{"formula": "NaAg2AsO4", "sg": "I-42m, tetragonal", "case": "(100) facet, film 12.3 angstroms in thickness", "xc": "HSE", "surface energy [J/m²]": 0.6}
{"formula": "Y3RuO7", "sg": "C2221, orthorhombic", "case": "point defect Rh_Ru, sublattice concentration 1/4", "xc": "r²SCAN", "remark": "not the ground state", "substitution energy [eV]": 1.9}
{"formula": "BaPbZr2O6", "sg": "R3, rhombohedral", "xc": "SevenNet-l3i5 (machine-learned potential)", "bulk modulus [GPa]": 67}
{"formula": "Pd6InSn", "sg": "P-6m2", "xc": "r²SCAN", "volume [Å³ per atom]": 16}
{"formula": "PdF4", "case": "slab cut parallel to the (100) plane, ~12 Å thick", "xc": "HISS", "ionization potential [eV]": 11.1}
{"formula": "Mg2CdTe3", "sg": "Cc, monoclinic", "case": "(010) facet, film 6.8 angstroms in thickness", "xc": "GGA-PBEsol", "electron affinity [eV]": 3.7}
{"formula": "TiNbMo2N4", "sg": "P-6m2, hexagonal", "xc": "BEEF-vdW", "theoretical band gap [eV]": 0.0}
{"formula": "GaAl4PAs4", "sg": "Cm", "xc": "DFT-LDA", "remark": "doubtful: it includes the strain energy of another functional's geometry", "formation energy [eV per atom]": -0.5}
{"formula": "ScCu5", "sg": "F-43m, cubic", "case": "point defect Ti_Sc, sublattice concentration 1/4", "xc": "r²SCAN", "lattice constant a [Å]": 6.784, "mean distance from the doped site to its 16 nearest neighbours [Å]": 2.808, "change in volume per atom [%]": -1.303}
{"formula": "CrIr3", "sg": "Pm-3m, cubic", "case": "point defect Ru_Cr, sublattice concentration 1/8", "xc": "r²SCAN", "remark": "doubtful", "net spin moment of the cell [μB]": 11.3}
{"formula": "Ag8Cu", "sg": "P-1", "case": "(001) surface, 12.2 Å film", "xc": "SevenNet-0 (machine-learned potential)", "surface energy [J/m²]": 0.9}
{"formula": "AsNbO4", "sg": "Pc, monoclinic", "case": "point defect Cl_O (site 3 of 4), sublattice concentration 1/16", "xc": "HSE", "theoretical widest gap near the Fermi level [eV]": 1.710, "theoretical gap between filled and empty levels [eV]": 1.710, "net spin moment of the cell [μB]": 1, "largest spin moment on one atom [μB]": 0.486}
{"formula": "Ba4SrTe5", "sg": "R-3m, rhombohedral", "xc": "WC", "theoretical widest gap near the Fermi level [eV]": 2.064, "theoretical gap between filled and empty levels [eV]": 2.064}
{"formula": "ZrTi3V8", "sg": "P3m1", "case": "Mg substituting for Ti (next to 1 Ti, 12 V and 3 Zr), 1 in 9", "xc": "GGA-PBEsol", "density of states within about 0.4 eV of the Fermi level [states/eV per atom]": 1.540}
{"formula": "V6SiC3", "sg": "P21/m, monoclinic", "case": "point defect v_V^{×} (site 3 of 6), 40 atoms/cell", "xc": "HSE", "density of states within about 0.4 eV of the Fermi level [states/eV per atom]": 0.420}
{"formula": "Ba2SiO4", "sg": "P21/m", "measured": "Ba2SiO4 (Pnma): formation enthalpy = -2297 kJ/mol, or -3.401 eV/atom (298 K, calorimetry)", "xc": "HSE", "formation energy [eV per atom]": -3.0}
{"formula": "LaIrSbO6", "sg": "P312, trigonal", "xc": "HSEsol", "net magnetic moment [μB per atom]": 0.1}
{"formula": "KRhTe2", "sg": "R3m, rhombohedral", "case": "(11-20) facet, film 8.2 angstroms in thickness", "xc": "HSE", "ionization potential [eV]": 3.9}
{"formula": "Zn4Se2STe", "sg": "I-42m, tetragonal", "xc": "SevenNet-l3i5 (machine-learned potential)", "elastic Debye temperature [K]": 240.0}
{"formula": "antiperovskite Co3PdN", "case": "point defect Cu_Pd, sublattice concentration 1/8", "xc": "r²SCAN", "substitution energy [eV]": 0.3}
{"formula": "HfH2Se2", "sg": "C2/m, monoclinic", "case": "(010) facet, film 11.4 angstroms in thickness", "xc": "DFT-LDA", "electron affinity [eV]": 5.0}
{"formula": "NbW2", "sg": "P-3m1, trigonal", "xc": "MS-B86bl", "density of states within about 0.2 eV of the Fermi level [states/eV per atom]": 0.428}
{"formula": "Pt10GeSi4", "sg": "P-1", "case": "As substituting for Si (site 2 of 2), 1 in 8", "xc": "r²SCAN+SOC", "density of states within about 0.4 eV of the Fermi level [states/eV per atom]": 0.248}
{"formula": "Pd5In6", "sg": "C2/m, monoclinic", "case": "point defect V_In^{×} (12-fold site), 33-atom supercell, Pd-rich conditions", "xc": "r²SCAN", "formation energy [eV]": 0.4}
{"formula": "Ni5Ge", "sg": "Cmmm", "xc": "GGA-PBEsol", "bulk modulus [GPa]": 222}
{"formula": "MgGaAlSe2Te2", "sg": "P1, triclinic", "xc": "DFT-LDA", "remark": "doubtful: it includes the strain energy of another functional's geometry", "formation energy [eV per atom]": -0.6}
{"formula": "stannite Cu2HgSiTe4", "case": "point defect Cd_Hg, sublattice concentration 1/5", "xc": "optB88-vdW", "theoretical gap between filled and empty levels [eV]": 0.058}
{"formula": "Pt2Cu", "case": "slab cut parallel to the (001) plane, thickness ≈ 11 Å, Al substituted for the outermost Pt", "xc": "GGA-PBEsol", "mean distance to the nearest neighbour [Å]": 2.589, "height between the outermost atoms [Å]": 8.999, "distance from a replaced site to the nearest atom of the rest of the film [Å]": 2.572}
{"formula": "LiLuSTe", "sg": "P3m1, trigonal", "case": "(11-20) facet, film 10.2 angstroms in thickness", "xc": "TASK", "ionization potential [eV]": 5.2}
{"formula": "Pb4SnSe4Te", "sg": "R-3m, rhombohedral", "case": "(11-20) facet, film 8.7 angstroms in thickness", "measured": "bulk Pb4SnSe4Te (alloy, Fm-3m): band gap = 0.14 eV (300 K, handbook value)", "xc": "AM05", "theoretical band gap [eV]": 0.9}
{"formula": "Pb4SnSe2Te3", "sg": "I4mm, tetragonal", "case": "(100) facet, film 6.7 angstroms in thickness", "xc": "HSE", "theoretical band gap [eV]": 0.5}
{"formula": "Co3Ni2Al5", "case": "(101) film, about 11 Å thick ({510} on the underlying cubic axes), with Cu for the outermost Al", "xc": "r²SCAN", "density of states within about 0.2 eV of the Fermi level [states/eV per atom]": 0.406, "spin polarisation near the Fermi level [%]": -6.64, "largest spin moment on one atom [μB]": 1.748}